First-principles data

DFT (PBEsol) run on ZnIn2S2Se2 in P1 finished: volume = 24.9 Å³ per atom
hybrid DFT (HSE06) run on dicesium selenide (Cs₂Se) in Fdd2, no. 43 finished: volume = 49.3 Å³ per atom
SevenNet-l3i5 (machine-learned potential) run on Fe₂Ni₃Pd in P4/mmm, no. 123 finished: volume = 11.9 Å³ per atom
PET-OMat-S (machine-learned potential) run on ordered NiGa₀.₂₅Al₀.₇₅ in P4/mmm, no. 123 finished: volume = 12.1 Å³ per atom
DFT (PBEsol) run on Ti3Zn2Sn in P4/mmm finished: volume = 16.2 Å³ per atom
rVV10 run on black phosphorus (P) finished: volume = 20.4 Å³ per atom [experiment: volume = 19.03 Å³/atom (293 K, diffraction)]
DFT (r2SCAN) run on LaMg₄Ge₃ in P4/mmm, no. 123 finished: volume = 21.9 Å³ per atom
hybrid DFT (HSE06) run on Mg₂Ti₄CN in P-3m1, no. 164 finished: volume = 14.8 Å³ per atom
hybrid DFT (HSE06) run on Ba₃PdAs₄ in Immm, no. 71 finished: volume = 30.5 Å³ per atom
OFR2 run on Ir₂NiGa in P4/mmm, no. 123 finished: volume = 12.9 Å³ per atom
DFT (PBEsol) run on Ti₂Rh₂Co₃Ni in Fmmm, no. 69 finished: volume = 12.0 Å³ per atom
PET-OMAD-S (machine-learned potential) run on α-SnS in Pnma, +2% biaxial strain in the (100) plane (remark: doubtful: it relaxed to a cell whose proportions differ from the given one's by over 8%) finished: volume = 23.9 Å³ per atom [experiment: unstrained SnS (Pnma): volume = 24.54 Å³/atom (diffraction)]
r²SCAN+D3(BJ) run on LiAl₂BiO₆ in R3, no. 146 finished: volume = 9.8 Å³ per atom
mBEEF run on Ti₆HfTa₂In₃ in Cmmm, no. 65 finished: volume = 18.3 Å³ per atom
BEEF-vdW run on TiNi₄Ga in Cmmm, no. 65 finished: volume = 13.0 Å³ per atom
hybrid DFT (HSE06) run on ordered Mg₀.₅Zn₀.₅S₀.₇₅Te₀.₂₅ in R3m, no. 160, ε_biax = +1.5% in the (0001) plane finished: volume = 24.1 Å³ per atom